DFT results

Q: What does Boltzmann equation in r²SCAN give for Mg3N4W [Pmn2_1]?
A: The relative coherence contribution to the lattice thermal conductivity at 300 K (BTE, r2SCAN) is 1.00 %, the r2SCAN Boltzmann-transport lattice thermal conductivity anisotropy (highest/lowest direction) at 300 K is 1.32, the lattice thermal conductivity along the least conductive direction at 300 K (BTE, r2SCAN) is 31.68 W/m-K, the mean relative spectral width of the phonon modes at 300 K from Boltzmann transport theory at the r²SCAN level is 0.70 % and the mean phonon thermal conductivity at 300 K calculated with the r2SCAN functional is 37.0 W/m-K.

Task: estimate the HSE06 result for AlTaO4 [Pbcn].
Answer: atomic volume 10.0 A^3/atom
Measurements on it find a volume of 10.06 Å³/atom (diffraction).

Task: estimate the a fit to the RPA's screening (on r²SCAN's bands) result for O7PbTi3 [P2_1/m].
Answer: range-separation parameter of the model dielectric function 1.38 Å⁻¹

Task: estimate the HSE06 result for GaGd3O6 [R-3].
Answer: theoretical smallest direct band-gap energy Eg,dir 5.76 eV and theoretical Eg^SOC 5.47 eV

Q: What does Boltzmann equation in r²SCAN give for Cd2CuGaTe4 [I-42m]?
A: The relative coherence contribution to the lattice thermal conductivity at 300 K (BTE, r2SCAN) is 2.24 %, the r2SCAN Boltzmann-transport lattice thermal conductivity anisotropy (highest/lowest direction) at 300 K is 1.10, the lattice thermal conductivity along the least conductive direction at 300 K (BTE, r2SCAN) is 4.11 W/m-K, the mean relative spectral width of the phonon modes at 300 K from Boltzmann transport theory at the r²SCAN level is 1.74 % and the isotropic average of the lattice thermal conductivity tensor at 300 K (Boltzmann transport, r2SCAN meta-GGA) is 4.38 W/m-K.

Task: estimate the r2SCAN result for the (001) surface of SrAu2Al2 [P4/nmm].
Answer: surface energy 1.04 J/m2

Task: estimate the r²SCAN+U, with HSE06's ε∞ result for Li2VSiO5 [P4/nmm].
Answer: static dielectric constant 11.8

Task: estimate the r2SCAN result for Sc3Ni3Al [Cmcm].
Answer: rigidity modulus 40 GPa and Young's modulus E 107 GPa

Q: What does r2SCAN give for NiSeO4 [Cmcm]?
A: The compression modulus is 86 GPa.

Task: estimate the r2SCAN result for Cu2Ga2HfZr [Pmc2_1].
Answer: rigidity modulus 72 GPa and Young's modulus E 185 GPa

Task: estimate the perturbation theory (r²SCAN) result for Ge4SeSnTe4 [R3m].
Answer: high-frequency dielectric constant used as input to AMSET 34.1

Task: estimate the r²SCAN+rVV10 result for I3TeTl [P1].
Answer: compression modulus 14 GPa

Q: What does HSE06 give for Mn3PdS6 [R-3]?
A: The theoretical E_gap is 0.00 eV.

Task: estimate the phonons at Γ and the response to a field (r²SCAN+rVV10) result for Be2MgTe3 [Cc].
Answer: relative permittivity εr (static, AMSET input) 8.2 and polar phonon effective energy ħω_eff 46 meV

Q: What does AMSET without the carriers' screening of phonons (r²SCAN's bands fitted to HSE06's, without spin-orbit coupling) give for As8Ga7In [F-43m] (temperature: 600, bands: hse06, carriers: holes, doping: 19)?
A: The Fröhlich scattering fraction for holes in the impurity-free crystal at 600 K is 80 %, the 1/τ_POP (holes, pure crystal, 600 K) is 34.5 per ps and the AMSET thermopower at 600 K for 10¹⁹ cm⁻³ hole doping is 433 μV K⁻¹.

Task: estimate the r²SCAN with the coupling to phonons result for C2NTi3 [P-3m1].
Answer: electronic specific heat coefficient γ calculated with r2SCAN 4.03 mJ/(mol K²)